DFT results

[SevenNet-0 (machine-learned potential)] Ca5GaGe2 in I4/mcm, neutral Ge-on-Ga antisite, 32-atom cell, from the pure elements: formation energy = -0.76 eV
[HSE06] Ni2TeSe3, neutral Ni vacancy (next to 4 Se and 2 Te) in a sheet, 36-atom cell: near-Fermi-level density of states (DOS, window half-width ≈ 0.4 eV) = 0.264 states/eV per atom
[HISS] LaNbO4 in I41/a, Hf substituting for Nb, 1 in 8: theoretical largest Eg near the Fermi energy = 6.057 eV, theoretical HOMO-LUMO gap = 0.000 eV, total magnetization of the cell = 1 Bohr magnetons, largest atomic spin magnetic moment = 0.165 Bohr magnetons; vs observed: undoped LaNbO4 (monoclinic fergusonite, C2/c): band gap 4.35 eV (powder, UV-vis diffuse reflectance)
[rMS-RPBEl] Nb2AsP in Imm2, (010) surface, 15.3 Å film: workfunction = 4.44 eV
[HSE06] rhombohedral SnBaO3 in R-3c: theoretical band gap = 2.58 eV; vs observed: SnBaO3 (perovskite, Pm-3m): band gap 3.1 eV
[MS-B86bl] Ba3SnCl2 in Immm (remark: doubtful: it includes the strain energy of another functional's geometry): formation energy from the elements = -1.54 eV atom⁻¹
[B3LYP] GaB4P4Sb in I-4, neutral Sb-on-P antisite, 30-atom cell: theoretical largest Eg near the Fermi energy = 2.154 eV, theoretical HOMO-LUMO gap = 2.154 eV
[r2SCAN+SOC] TiIrZn2 in F-43m: near-Fermi-level density of states (DOS, window half-width ≈ 0.2 eV) = 0.728 states/eV per atom, average electron speed at the Fermi level = 3.198 10⁵ m/s